{"compound": "PtMnTe₂", "space_group": "#51", "method": "DFT-HSE06", "computed band gap [eV]": 0.00}
{"compound": "ScSbTe3", "system": "sheet, two layers, parallel, Te over Sb", "method": "r2SCAN+rVV10", "remark": "doubtful", "ionization potential [eV]": 3.55}
{"compound": "LuScPBi", "space_group": "P2/m", "system": "1 + 1 superlattice", "method": "DFT-PBE", "formation energy [eV per atom]": -1.11}
{"compound": "LiSbS₃", "space_group": "#161", "method": "DFT-PBEsol", "volume [Å³ per atom]": 19.8}
{"compound": "Ga₂In₂PAs₃", "space_group": "#160", "method": "optB86b-vdW", "volume [Å³ per atom]": 25.4}
{"compound": "ordered HgTe₀.₅Se₀.₅", "space_group": "#156", "system": "superlattice, 1/1 stacking", "method": "DFT-PBE", "volume [Å³ per atom]": 33.9}
{"compound": "AlGa₂As₂Sb", "space_group": "#44", "method": "HSEsol", "computed band gap [eV]": 0.95}
{"compound": "CuAu-ordered GaAs₀.₅P₀.₅", "space_group": "#115", "system": "superlattice, 1/1 stacking", "method": "GFN1-xTB (tight binding)", "volume [Å³ per atom]": 23.2}
{"compound": "SnIn₃PdCuAu₂", "space_group": "#6", "system": "superlattice, 2/2 stacking", "method": "PET-OMAD-S (machine-learned potential)", "formation energy [eV per atom]": -0.22}
{"compound": "NbMo3", "space_group": "P4/mmm", "method": "DFT-r2SCAN", "volume [Å³ per atom]": 16.3}
{"compound": "antiperovskite SnSr₃O", "space_group": "#221", "method": "DFT-r2SCAN", "volume [Å³ per atom]": 27.3}
{"compound": "GaAl₂P₂As", "space_group": "#44", "method": "MS2", "computed band gap [eV]": 1.76}
{"compound": "hexagonal diamond Si", "space_group": "#194", "method": "Tersoff (force field)", "volume [Å³ per atom]": 20.0, "experiment": "Si (Fd-3m): volume = 20.02 Å³/atom (298 K, diffraction)"}
{"compound": "ZnCd₃S₂Se₂", "space_group": "#6", "method": "DFT-PBE", "formation energy [eV per atom]": -0.64}
{"compound": "Sn₂KCsI₆", "space_group": "#123", "system": "superlattice, 1/1 stacking", "method": "LAK", "remark": "doubtful: it includes the strain energy of another functional's geometry", "formation energy [eV per atom]": -1.10}
{"compound": "TaSSe", "system": "isolated sheet, 2L, θ = 0°, Se-over-hollow registry", "method": "DFT-r2SCAN", "density of states within about 0.2 eV of the Fermi level [states/eV per atom]": 0.763}
{"compound": "MoTiSe₂S₂", "space_group": "#187", "system": "superlattice, 2/2 stacking", "method": "DFT (LDA)", "remark": "doubtful: it includes the strain energy of another functional's geometry", "formation energy [eV per atom]": -1.02}
{"compound": "LaTeF", "space_group": "P63mc", "method": "HSE06@PBE", "computed band gap [eV]": 2.59}
{"compound": "SnSiGe", "space_group": "#53", "system": "superlattice, 2/2 stacking", "method": "DFT (LDA)", "density of states within about 0.4 eV of the Fermi level [states/eV per atom]": 0.128}
{"compound": "SbAsSSeI₂", "space_group": "#6", "system": "superlattice, 1/1 stacking", "method": "PET-MAD-S 1.6+D3(BJ) (machine-learned potential)", "formation energy [eV per atom]": -0.41}
{"compound": "ordered GaSe₀.₅S₀.₅", "system": "isolated sheet, bilayer, parallel stacking, Se over S", "method": "PBE+D3(BJ)", "remark": "doubtful", "ionization potential [eV]": 6.09}
{"compound": "RhNiPt₃CoFe₂", "space_group": "#6", "system": "superlattice, 2/2 stacking", "method": "DFT-PBE", "density of states within about 0.4 eV of the Fermi level [states/eV per atom]": 0.940, "spin polarisation near the Fermi level [%]": -24.11, "largest spin moment on one atom [μB]": 3.066}
{"compound": "WSeTe", "system": "isolated sheet, bilayer, parallel stacking, Te over W", "method": "DFT-HSE06", "remark": "doubtful", "electron affinity [eV]": 4.49}
{"compound": "ordered CdS₀.₅Se₀.₅", "space_group": "#115", "method": "DFT-PBEsol", "formation energy [eV per atom]": -0.59}